Calculated properties

We ran DFT-r2SCAN on Hf$_2$Ni$_2$GaBi (space group #122) and found that its reciprocal of the direction-averaged inverse hole effective mass is 0.489 m_0.
When the V$_2$W (10-10) surface (space group #164) (11.0 Å thick layer) is calculated with r2SCAN+D3(BJ), the E$_{surf}$ is 3.70 J m⁻².
We ran DFT-PBEsol on a neutral B vacancy (site 3 of 4) in B4P3As (space group P3m1) (32-atom cell, from the pure elements) and found that its energy of formation is 2.03 eV.
We ran DFT-PBEsol on Fe5Ag4Ni (space group Pmmm) and found that its crystallographic density D$_x$ is 9.445 g/cm^3, its average nearest-neighbour interatomic distance is 2.557 Å, its lattice parameter a is 2.640 Å, its cell parameter along the b axis is 3.847 Å, its unit-cell edge length c is 13.32 Å and its average distance between Ag and its 12 nearest neighbours is 2.692 Å.
We ran r2SCAN-L on the In$_2$GaAl$_2$As$_5$ (100) surface (space group #5) (9.2 Å thick layer) (remark: doubtful: it includes the strain energy of another functional's geometry) and found that its E$_{surf}$ is 0.89 J m⁻².
We ran DFT-r2SCAN on the ScSe$_2$ (001) surface (space group #12) (5.2 Å thick layer) and found that its calculated smallest direct gap is 1.514 eV.
When Pb substituting for In (next to 3 Ag and 9 In) in Ag3In4Sn (space group P3m1) (1 in 16) is calculated with DFT (LDA) (remark: doubtful), the density of electronic states g(E) within roughly 0.4 eV on either side of the Fermi level is 0.380 states/eV per atom.
In experiments on undoped BaZrO3 (Pm-3m), the band gap is 5.02 eV (powder, diffuse reflectance). When a Sb-on-Zr substitution in barium zirconium oxide (BaZrO$_3$) (space group #167) (1 out of 6) is calculated with DFT-HSE06, the calculated largest energy gap near the Fermi level is 3.052 eV, the calculated energy gap between occupied and unoccupied states is 1.149 eV, the cell spin magnetic moment is 1 Bohr magnetons and the largest atomic spin magnetic moment is 0.358 Bohr magnetons.
We ran DFT-HSE06 on the KNaTl$_2$O$_2$ (010) surface (space group #8) (7.1 Å thick layer) and found that its CBM depth below vacuum is 1.98 eV.
When MoRh4 (space group I4/m) is calculated with DFT-HSE06, the density of electronic states g(E) within roughly 0.2 eV on either side of the Fermi level is 0.839 states/eV per atom.
When a film, in (111) orientation, of Rh$_3$Ga (thickness t ≈ 13 Å) is calculated with rev-vdW-DF2, the density of electronic states g(E) within roughly 0.2 eV on either side of the Fermi level is 1.284 states/eV per atom.
We ran DFT-PBEsol on KNaRu$_2$O$_6$ (space group #15) (remark: not the ground state) and found that its shortest interatomic distance is 1.735 Å.